AlTaO4 (I41/amd)
functional: r²SCAN
shear modulus (Hill average): 102.8 GPa
Young's modulus (Hill average): 273.1 GPa
elastic constant C11: 509.0 GPa
elastic constant C12: 117.9 GPa
elastic constant C13: 169.5 GPa

NaTi2Cr6O13 (R-3, #148)
functional: r²SCAN
net magnetic moment: 0.9 μB per atom

WMoSe4, sheet
functional: PBEsol
hole mass (harmonic mean over directions): 0.534 m_e

Zr3Si3N8 (C2, #5)
functional: PET-OMAD-S+D3(BJ) (machine-learned potential)
shear modulus (Hill average): 67.97 GPa
Young's modulus (Hill average): 180.3 GPa
Poisson's ratio (Hill average): 0.326
longitudinal speed of sound in a polycrystal: 7.374 km/s
transverse speed of sound in a polycrystal: 3.747 km/s
elastic Debye temperature: 553.7 K

Sn2GeSiO8 (Cmmm, #65)
functional: SCAN
hole mass (harmonic mean over directions): 1.446 m_e

HfGeSi2O8 (I-4m2, #119), constrained to the HfSnSi2O8 lattice
functional: HSE06@PBE
calculated smallest direct gap: 2.635 eV

ZrLi (Pm-3m, #221), constrained to the ZrRu lattice
functional: PBEsol
bulk modulus: 77 GPa

ordered Ge0.8Si0.2 (Imma, #74), (001)-plane biaxial strain: -1.5%
functional: PBEsol
remark: doubtful
energy relative to the unstrained cell: 4.613 meV/atom

NbC (niobium carbide) (P-6m2, #187)
functional: PBE
formation energy: -0.2 eV per atom
experimental value: NbC (Fm-3m): formation enthalpy = -138 kJ/mol (298 K)

YSc4InN6 (Cm, #8), shear strain of +2.4% between the [010] and [001] directions
functional: PBEsol
remark: without LO-TO splitting
highest zone-center phonon frequency: 639 cm⁻¹

orthorhombic tridymite (silica) (C2221, #20), [001] axis strained uniaxially by +2%
functional: PBE
longest distance from Si to its first shell of neighbours: 1.624 Å

PbSi2C2Sn (P3m1, #156)
functional: PET-OMat-S (machine-learned potential)
lowest optical phonon at the zone centre (negative if imaginary): 23.67 cm⁻¹

Pb3Zn2S3Se2 (R3m, #160), constrained to the Cd3Zn2S3Se2 lattice
functional: LDA
remark: doubtful: a control may not isolate what it is meant to, or may not be quite as described
calculated band gap: 0.4 eV

BaNb3O6 (R3m, #160), +1% strain along [0001], no Poisson relaxation
functional: PET-OMat-S (machine-learned potential)
energy relative to the unstrained cell: 1.090 meV/atom
uniaxial stress, positive in tension: 2.628 GPa

La2PbS4 (I-42d, #122), (110)-plane biaxial strain: -1.6%
functional: PBEsol
hole mass (harmonic mean over directions): 0.793 m_e
energy relative to the unstrained cell: 4.491 meV/atom
mean in-plane stress, positive in tension: -1.911 GPa

cubic perovskite SrNbO3 (Pm-3m, #221), (001)-plane biaxial strain: -2.4%
functional: PBE
volume: 13 Å³ per atom
experimental value: unstrained SrNbO3 (Pnma): volume = 13.07 Å³/atom (diffraction)

Cd2VO4 (P4322, #95)
functional: PBE+U
formation energy: -1.9 eV per atom

RuAl2 (I4/mmm)
functional: PBE
formation energy: -0.6 eV per atom

CaZn2O3 (R3, #146), at a pressure of 5 GPa
functional: rigid-ion Morse (force field)
volume: 13 Å³ per atom

YCuTi2O6 (Pmn21, #31)
functional: r²SCAN
lattice constant a: 7.460 Å
lattice constant b: 5.676 Å
lattice constant c: 5.202 Å
density: 5.190 g/cm³
mean distance to the nearest neighbour: 1.930 Å

24R-silicon carbide, (0001)-plane biaxial strain: -1%
functional: PBEsol
strain normal to the (0001) plane: 0.216 %

Ge4SSe2Te (Pm), +3% uniaxial strain along [001]
functional: rev-vdW-DF2
volume: 25 Å³ per atom

InGaO2 (Pna21)
functional: rev-vdW-DF2
calculated smallest direct gap: 1.442 eV

BaPd2CS (P4mm, #99)
functional: PBEsol
volume: 18 Å³ per atom

Be3ZnO4 (Amm2, #38)
functional: PBE
bulk modulus: 167 GPa

InBSb2 (P-4m2, #115), (001)-plane biaxial strain: +1%
functional: PBE
volume: 27 Å³ per atom

La2Fe3AuSi4 (P-4m2, #115)
functional: LDA
remark: not the ground state
volume: 16 Å³ per atom

cristobalite-like boron arsenate, [110] axis strained uniaxially by +2%
functional: r²SCAN
calculated band gap: 4.9 eV

InS (indium monosulfide), ultrathin sheet, constrained to the InSe lattice
functional: HSE06
calculated smallest direct gap: 2.264 eV

LaCrIr (P21, #4)
functional: PBE
formation energy: -0.2 eV per atom

AuBiNF (P3m1)
functional: GW (G₀W₀@PBE)
calculated band gap: 1.0 eV

HfTaCN (R3m, #160)
functional: SCAN
density of states within about 0.2 eV of the Fermi level: 0.287 states/eV per atom
mean Fermi velocity: 7.812 10⁵ m/s